Simulation summary

1. Co7Mo3NbW2 (space group R3m), (0001) biaxial strain, ε = -2.4%: r²SCAN cell volume per atom 12.6 Å^3/atom
2. zinc gallium sulfide (space group Fd-3m): PBEsol effective mass of electrons 0.44 m₀
3. C3Nb5TaTe6 (space group Cm), same cell size and shape as TaNb5C3Se6: rVV10 (remark: doubtful: a control may not isolate what it is meant to, or may not be quite as described) GH 70.05 GPa, E_Hill 182.2 GPa
4. Ag2GaInO4 (space group P-31m): MACE-MPA-0 (machine-learned potential) cell volume per atom 13.9 Å^3/atom
5. FeInSc3 (space group Pm-3m): PET-OMat-S (machine-learned potential) cell volume per atom 22.4 Å^3/atom
6. Cd2Zn5Se7 (space group R3m): OFR2 (remark: doubtful: it includes the strain energy of another functional's geometry) formation energy per atom -0.71 eV per atom
7. Co3Ir (space group Imm2), ε_biax = +1.6% in the (001) plane, all other strains zero: MACE-MPA-0 (machine-learned potential) strain energy 10.12 meV/atom, direction-averaged in-plane stress σip (positive for tension) 8.083 GPa
8. AlAu8 (space group C2/m): WC (remark: doubtful) N(E) within ~0.2 eV of EF 0.333 states/eV per atom
9. C4H4O2 (space group P2_1): r2SCAN+D3(BJ) cell volume per atom 9.8 Å^3/atom; vs measured: volume = 10.46 Å³/atom (154 K, diffraction)
10. Cs2Li2Se4Zr (space group C222): HSE06 formation energy per atom -1.49 eV per atom
11. GeS3Sr2 (space group C2/c): TASK mh* (harmonic average over directions) 1.347 m₀
12. BIr3Sm (space group Pm-3m), (001) biaxial strain, ε = -1.5%: PBEsol total magnetic moment per atom 1.01 μB per atom
13. antiperovskite La3InO (space group Pm-3m): MACE-MPA-0 (machine-learned potential) formation energy per atom -1.50 eV per atom
14. CsIrS2 (space group R3m): r²SCAN mh* (harmonic average over directions) 0.933 m₀, GH 41.74 GPa, E_Hill 105.9 GPa, elastic stiffness c11 161.3 GPa, elastic stiffness c12 54.54 GPa
15. Al4Co5Ge (space group P4/mmm): HSE06 (remark: doubtful) formation energy per atom -0.40 eV per atom
16. La5O12Si2 (space group C2/m): BLYP N(E) within ~0.4 eV of EF 0.549 states/eV per atom
17. CrIr3 (space group P6_3/mmc), uniaxial strain ε = +1.5% along [0001]: r²SCAN (remark: doubtful) cell volume per atom 13.8 Å^3/atom
18. Br2Cl4CsKMn (space group I-4m2): DD-r2SCANH highest spin magnetic moment among all atomic sites 3.565 Bohr magnetons
19. γ-iron disilicide, (111) biaxial strain, ε = +1%: PBEsol+DMFT largest persistent d-electron local moment in the paramagnet 0.299 Bohr magnetons, highest instantaneous on-site magnetic moment of the d electrons 1.604 Bohr magnetons, mass enhancement factor 1.341
20. AgCo4Ni3 (space group P3m1), ε_biax = -2.25% in the (0001) plane, all other strains zero: PBEsol total magnetic moment per atom 1.02 μB per atom
21. C10H4F3NO2S (space group P2_1/c), external pressure of 6 GPa: rVV10 (remark: doubtful) mh* (harmonic average over directions) 4.388 m₀
22. Fe2O9RuSr3 (space group P-3m1): HSE06 highest spin magnetic moment among all atomic sites 3.956 Bohr magnetons
23. BaCa3O4 (space group Pm-3m): PBEsol cell volume per atom 15.9 Å^3/atom
24. Sr2SnO4 (space group P42/ncm), -0.5% uniaxial strain along [001]: rigid-ion Morse (force field) (remark: doubtful) strain energy 0.189 meV/atom, uniaxial stress (tension positive) -0.780 GPa
25. Nb2P (space group Pnma): r²SCAN theoretical VBM–CBM gap 0.00 eV
26. CrTaV8 (space group C2/m): r²SCAN N(E) within ~0.2 eV of EF 1.425 states/eV per atom
27. As4GeMgSiZn (space group I-4), uniaxial strain ε = +2.4% along [110]: HSE06 theoretical minimum direct band gap 1.591 eV, strain energy 3.593 meV/atom, uniaxial stress (tension positive) 2.089 GPa
28. ZrAu2 (space group Cmmm): BEEF-vdW formation energy per atom -0.46 eV per atom
29. Ga2Li2S3Te (space group C2): r²SCAN B0 42 GPa
30. H8Si (space group I-4m2), external pressure of 2 GPa: HSE06+D3 a-axis lattice constant 4.879 angstrom, c-axis lattice parameter 6.760 angstrom, volumetric mass density 0.746 g/cm^3, average nearest-neighbor distance 1.152 angstrom, smallest first-neighbour distance of silicon 1.478 angstrom, longest Si–X distance (X = first-shell neighbor) 1.478 angstrom
31. elpasolite Cs2KInF6 (space group Fm-3m): HSE06 theoretical VBM–CBM gap 7.79 eV
32. Mg2Se2TeZn (space group I-4m2): PBEsol lowest optical phonon frequency at Γ (imaginary shown as negative) 47.35 1/cm